First-principles data

Calculations on calcium lanthanum copper telluride (CaLaCuTe3) [P2_1/m] with HSE06 yield a lattice constant a of 8.874 Å, a lattice constant b of 4.346 Å, a lattice constant c of 10.12 Å, a density of 5.410 g/cm³, a mean distance to the nearest neighbour of 2.941 Å and a β of the conventional cell of 100.5 °.

With r2SCAN, we obtain for In substituting for Pb in PbNbO3 [Pm-3m] (14.3% In) a lattice constant a of 4.055 Å, a mean distance from the doped site to its 12 nearest neighbours of 2.928 Å and a change in volume per atom of -0.224 %.

With r2SCAN, we obtain for Sr2Au2Ge3 [P21/m] a lattice constant a of 4.645 Å, a lattice constant b of 7.143 Å and a lattice constant c of 9.987 Å.

With r2SCAN, we obtain for a Ga dopant on a Si site (GaSi) in titanium osmium ruthenium silicide (TiOsRuSi) [F-43m] (1 in 8) a lattice constant a of 6.002 Å, a mean distance from the doped site to its 8 nearest neighbours of 2.633 Å and a change in volume per atom of 0.600 %.

Calculations on K2MgC2O6 [R-3m] with r2SCAN yield a lattice constant a of 5.154 Å and a lattice constant c of 17.18 Å. In the lab, it shows a = 5.155, c = 17.31 Å (298 K, synchrotron powder XRD).

Calculations on an Ag dopant on a Pd site (AgPd) in scandium palladium aluminum silicide (Sc3Pd2Al3Si) [P31m] (1 in 12) with r2SCAN yield a lattice constant a of 7.109 Å, a lattice constant c of 3.617 Å, a mean distance from the doped site to its 9 nearest neighbours of 2.832 Å and a change in volume per atom of 0.368 %.

With r2SCAN, we obtain for a W dopant on a Mo site (WMo) in Zr-Mo-Ag compound Zr6MoAg [C2/m] (1 in 4) a lattice constant a of 6.669 Å, a lattice constant b of 6.671 Å, a lattice constant c of 8.315 Å, a mean distance from the doped site to its 8 nearest neighbours of 2.911 Å and a change in volume per atom of 0.073 %.

With r2SCAN, we obtain for Fe14CoSi [Cmmm] a lattice constant a of 5.740 Å, a lattice constant b of 8.030 Å and a lattice constant c of 8.039 Å.

With r2SCAN, we obtain for a Bi dopant on a W site (Bi(W)) in V-W-Cr compound VWCr2 [P4/mmm] (1 in 8) a lattice constant a of 4.204 Å, a lattice constant c of 2.986 Å, a mean distance from the doped site to its 8 nearest neighbours of 2.660 Å and a change in volume per atom of 1.797 %.

Calculations on a Mn dopant on a Fe site (MnFe) (next to 4 Fe and 4 Si) in D03 triiron silicide (16.7% Mn) with PBEsol yield a lattice constant a of 5.523 Å, a mean distance from the doped site to its 8 nearest neighbours of 2.397 Å and a change in volume per atom of -0.307 %.

Calculations on RbVO3 [Pbcm] with r2SCAN yield a lattice constant a of 5.306 Å, a lattice constant b of 11.38 Å, a lattice constant c of 5.702 Å, a density of 3.557 g/cm³, a mean distance to the nearest neighbour of 1.929 Å and a shortest distance between two atoms of 1.642 Å. Experimentally, RbVO3 (Pbcm) has a = 5.261, b = 11.425, c = 5.715 Å (diffraction, on the paper's own axes).

Calculations on Mo3 Se6 Ta1 Te2 [P-6m2] with r²SCAN+D3(BJ) yield a lattice constant a of 3.355 Å and a lattice constant c of 26.88 Å.

With r2SCAN, we obtain for substitutional Cl on the Ru site in Al2Ru [No. 70] (1-in-8 replacement) a lattice constant a of 4.735 Å, a lattice constant b of 8.058 Å, a lattice constant c of 9.004 Å, a mean distance from the doped site to its 10 nearest neighbours of 2.771 Å and a change in volume per atom of 4.134 %.

With r2SCAN, we obtain for a Sn dopant on a Si site (SnSi) in cobalt nickel silicide (CoNi3Si8) [Fmmm] (1 in 16) a lattice constant a of 7.647 Å, a lattice constant b of 7.652 Å, a lattice constant c of 10.82 Å, a mean distance from the doped site to its 4 nearest neighbours of 2.446 Å and a change in volume per atom of 3.566 %.

Calculations on a Se dopant on a Br site (SeBr) in SiS2-type beryllium bromide (5% Se) with r²SCAN+D3(BJ) yield a lattice constant a of 5.441 Å, a lattice constant b of 10.49 Å, a lattice constant c of 5.516 Å, a mean distance from the doped site to its 2 nearest neighbours of 2.202 Å and a change in volume per atom of -0.657 %.

Calculations on the Hf-Ti-Zn-Ga compound HfTiZnGa [I-4m2] with r2SCAN yield a lattice constant a of 4.143 Å, a lattice constant c of 7.737 Å, a density of 9.040 g/cm³, a mean distance to the nearest neighbour of 2.834 Å and a shortest distance between two atoms of 2.834 Å.

With r2SCAN, we obtain for barium lanthanum ruthenium oxide (Ba2LaRuO6) [P-1] (remark: not the ground state) a lattice constant a of 6.024 Å, a lattice constant b of 6.026 Å and a lattice constant c of 6.061 Å.

With PBEsol, we obtain for a F dopant on an O site (FO) in EuMoO4 (europium(II) molybdate) [C2/c] (1 in 16) a lattice constant a of 7.697 Å, a lattice constant b of 11.38 Å, a lattice constant c of 5.415 Å, a mean distance from the doped site to its nearest neighbour of 2.069 Å and a change in volume per atom of -1.653 %.

With r2SCAN, we obtain for a Hf dopant on a Ta site (HfTa) (site 3 of 3) in Ta-Mo compound Ta5Mo [C2/m] (1 in 20) a lattice constant a of 4.641 Å, a lattice constant b of 14.02 Å, a lattice constant c of 3.273 Å, a mean distance from the doped site to its 14 nearest neighbours of 3.061 Å and a change in volume per atom of 0.784 %.

With PBEsol, we obtain for a (001)-oriented film of yttrium aluminum selenide (Y3AlSe2) (about 13 Å thick (on the ordered crystal's own axes)) a lattice constant a of 3.929 Å, a lattice constant b of 5.788 Å, a mean distance to the nearest neighbour of 2.845 Å and a height between the outermost atoms of 10.69 Å.

Calculations on the Ag-Cu-In compound AgCu3In [P-1] with PBEsol yield a lattice constant a of 4.826 Å, a lattice constant b of 4.954 Å and a lattice constant c of 6.697 Å.

Calculations on Sc substituting for Ti in TiTa4NbC6 [Pmm2] (1 in 4) with r2SCAN yield a lattice constant a of 3.150 Å, a lattice constant b of 4.457 Å, a lattice constant c of 9.446 Å, a mean distance from the doped site to its 6 nearest neighbours of 2.260 Å and a change in volume per atom of 0.624 %.

Calculations on Bi on the Al site in chalcopyrite AlCuS₂ [I4̄2d, tetragonal] (1-in-10 replacement) with r2SCAN yield a lattice constant a of 5.326 Å, a lattice constant c of 10.65 Å, a mean distance from the doped site to its 4 nearest neighbours of 2.666 Å and a change in volume per atom of 2.875 %.

Calculations on a Cl dopant on a Se site (ClSe) in PbSe2 (lead diselenide) [I4/mcm] (1 in 16) with r2SCAN yield a lattice constant a of 6.499 Å, a lattice constant c of 7.784 Å, a mean distance from the doped site to its nearest neighbour of 2.961 Å and a change in volume per atom of 0.369 %.